Calculated properties

compound  space group  system  experiment  method  result
Ni2SbTe2  P63/mmc  -  -  r2SCAN+rVV10  D_calc 7.88 g/cm^3; ΔE vs. competing phases -29 meV per atom; cohesive energy E_c 3.78 eV/atom; N(E_F) 0.43 per eV per atom
Bi5Ba5O13  C2, monoclinic  H_i center  -  the study of a defect (r2SCAN, against HSE06's band edges)  defect formation energy at mid-gap under the most favorable growth conditions 0.15 eV
Ta2MnFe3  P63/mmc  -  -  r²SCAN  shear modulus 103 GPa; modulus of elasticity in tension 261 GPa
Zn3Ir  Pm-3m, cubic  -  -  r²SCAN  net magnetization 0.00 Bohr magnetons per atom
CrKO2  P6_3/mmc, hexagonal  -  -  r²SCAN  E_form -2.15 eV/atom
(0 0 1)-oriented Cu3NiTi8 surface  P4/mmm, tetragonal  -  -  r²SCAN  surface energy γ 1.87 J/m^2
Li16Ta15SbO48  Cm  -  -  r2SCANh  theoretical E_gap 3.98 eV
Cr6Ni16Si7  Fm-3m  -  -  r²SCAN  wavenumber of the lowest optical phonon at the Γ point 121 1/cm; highest Γ-point phonon frequency without LO–TO splitting 481 1/cm
wurtzite InP  -  -  InP (P63mc): band gap 1.42 eV (nanostructure, 300 K, photoluminescence)  HSE  theoretical smallest direct band-gap energy E_g,dir 1.42 eV; theoretical electronic band gap E_g with SOC included 1.39 eV
Hf5TaC4  C2/m  dilute N solute  -  LDA  heat of solution of nitrogen on the carbon sublattice -4.10 eV; E_sol(N_C) at the solubility limit 0.15 eV; volume change per N atom substituting for C -1.7 Å³
Pt3Pd3Mo  P6_3/m, hexagonal  -  -  r²SCAN  shear modulus 78 GPa; modulus of elasticity in tension 212 GPa
Pt2Ni9Sb  P4/mmm, tetragonal  -  -  r²SCAN  volume per atom 12.1 A^3/atom
YSc2Te  Pnma  -  -  r²SCAN  E_form -0.57 eV/atom
hexagonal TcBaO3  -  -  -  r²SCAN  volume per atom 13.6 A^3/atom
Zn8Ag16SbSi7O32  P1, triclinic  -  -  r2SCANh  theoretical E_gap 0.00 eV
CuCaF4  I4/mcm, tetragonal  -  volume 12.43 Å³/atom (diffraction)  r2SCAN+U+rVV10  volume per atom 12.3 A^3/atom